Simulation summary

GaBaGeH [P3m1] | WC | volume 21 Å³ per atom
NbAs (niobium arsenide) [I4<sub>1</sub>md] | DFT (PBEsol) | volume 17 Å³ per atom; vs experiment: volume 17.39 Å³/atom (diffraction)
cubic perovskite yttrium orthoaluminate | DFT (PBEsol) | volume 10 Å³ per atom; vs experiment: YAlO3 (P63/mmc): volume 12.34 Å³/atom (diffraction)
ordered ZnSi<sub>0.5</sub>Ge<sub>0.5</sub>Sb<sub>2</sub> [Pc] | DFT (PBEsol) | volume 28 Å³ per atom
ordered Cd<sub>0.75</sub>Mg<sub>0.25</sub>S<sub>0.5</sub>Se<sub>0.5</sub> [Cmm2] | r2SCAN+D3(BJ) | volume 26 Å³ per atom
h-ScN [P63/mmc] | DFT (PBE) | volume 14 Å³ per atom; vs experiment: ScN (Fm-3m): volume 10.94 Å³/atom (diffraction)
WTiLi<sub>2</sub>O<sub>6</sub> [R3], under 9 GPa pressure | PW91 | volume 10 Å³ per atom
Sc<sub>3</sub>Y<sub>2</sub>N<sub>5</sub> [C2/m] | MACE-MPA-0+D3(BJ) (machine-learned potential) | volume 13 Å³ per atom
Sn<sub>2</sub>PbCaO<sub>6</sub> [P4/mmm], under 20 GPa pressure | PET-OMat-S (machine-learned potential) | volume 12 Å³ per atom
TaNbC [P3m1], +2.4% uniaxial strain along [1-100] | DFT (PBE) | volume 14 Å³ per atom
Ru<sub>4</sub>GdB<sub>4</sub> [P4<sub>2</sub>/n] | PBE+U | volume 12 Å³ per atom
PdSe (palladium(II) selenide) [P6<sub>3</sub>/mmc] | MACE-MPA-0 (machine-learned potential) | volume 19 Å³ per atom; vs experiment: PdSe (P42/mbc): volume 19.50 Å³/atom (153 K, diffraction)